DFT results

We ran r²SCAN on GaAlInB2N5 [Cm] and found that its volume is 9.4 Å^3/atom.

When antiperovskite Mn3PtN [Pm-3m] is calculated with HSE (remark: not the ground state), the volume is 13.2 Å^3/atom. Experiment gives it a volume of 12.53 Å³/atom (diffraction).

When CaZn2Al2 [P4/mmm] is calculated with r²SCAN, the volume is 19.0 Å^3/atom.

When V2MoPd [P4/mmm] is calculated with GGA-PBEsol, the volume is 14.0 Å^3/atom.

When Ba3Pd3Zn3GaSi2 [Cm] is calculated with GGA-PBEsol, the volume is 23.1 Å^3/atom.

When MoPt5 [P2/m] is calculated with HSE, the volume is 15.1 Å^3/atom.

We ran optB88-vdW on MgCuAl [Imma] (external pressure of 15 GPa) and found that its volume is 13.8 Å^3/atom.

When Cs2InBr5 [P4/mmm] is calculated with r²SCAN, the volume is 41.6 Å^3/atom.

When AlGaSSe2 [R3m] is calculated with PET-OMat-S+D3(BJ) (machine-learned potential), the volume is 21.7 Å^3/atom.

We ran LC-ωPBE on RbK2ReO4 [I-4] (+1.6% biaxial strain parallel to (001)) and found that its volume is 19.8 Å^3/atom.

We ran GGA-PBEsol on MgIn2 [Cmmm] and found that its volume is 23.5 Å^3/atom.

We ran BEEF-vdW on Mg2GaSi [C2] and found that its volume is 19.6 Å^3/atom.